1. orthorhombic barium hydride: DFT-HSE06 computed band gap 3.85 eV
2. PdIn (Pm-3m): r²SCAN0 lattice parameter a 3.249 Å; vs measured: a = 3.22 Å (CsCl type)
3. PbBiO2Cl (Cmcm), on the r2SCAN structure: DFT-HSE06 computed Eg (direct) 3.10 eV; vs measured: optical gap = 2.45 eV (at an unstated temperature, by diffuse reflectance, on a powder)
4. zinc-blende InP (F-43m): DFT-HSE06 (remark: of the electrons alone, at long wavelengths) refractive index n 3.02, optical birefringence 0.000; vs measured: refractive index = 3.1